DFT results

- (11-20) trigonal NiAs2O6 surface (#162), t_film = 7.3 Å: DFT-PBE largest on-site spin moment 1.599 μ_B
- α-GeSe (Pnma), sheet, 3 layers: rev-vdW-DF2 ionization energy 4.71 eV [experiment: GeSe (orthorhombic (GeS-type, Pnma)): ionisation energy 5.47 eV (photoemission)]